formula, symmetry, system, method, remark, formation enthalpy [eV atom⁻¹], measured
MoTaSnS6, "Cm, monoclinic", -, DFT-HSE06, doubtful: it includes the strain energy of another functional's geometry, -0.7, -
PdIn, "P6/mmm, hexagonal", -, DFT-HSE06, -, -0.7, "PdIn (Pm-3m): formation enthalpy -122.8 kJ/mol (powder, 320 K, liquid-tin solution calorimetry)"
ordered Mg0.4Cd0.6Se0.6Te0.4, "R3m, rhombohedral", -, TM, doubtful: it includes the strain energy of another functional's geometry, -0.7, -
VNi2Ga, "P21/m, monoclinic", -, DFT-r2SCAN, -, -0.3, -
Fe5Ni4Si3, "Imm2, orthorhombic", Imm2 order with 50% unlike pairs, DFT-HSE06, doubtful: it includes the strain energy of another functional's geometry, -0.2, -
La2Mn3ZnGe4, "P-4m2, tetragonal", -, DFT-PBEsol, -, -0.5, -
MnFeSi2, P4/mmm, -, DFT-PBEsol, -, -0.6, -
Li2ZnSn, F-43m, -, DFT-r2SCAN, -, -0.3, -
Sr3As2, "R-3c, rhombohedral", -, DFT-PBEsol, -, -1.1, Sr3As2 (phase not stated): formation enthalpy -147.3 kcal/mol (298 K)
Sn3Te4, "C2/m, monoclinic", -, vdW-DF2, doubtful: it relaxed to a cell whose proportions differ from the given one's by over 8%, -0.2, -
ordered CsCd0.5Zn0.5F3, "Fm-3m, cubic", -, DFT-PBEsol, -, -2.5, -
CaCu2Al, "R-3m, rhombohedral", -, PBEsol+D3(BJ), -, -0.2, -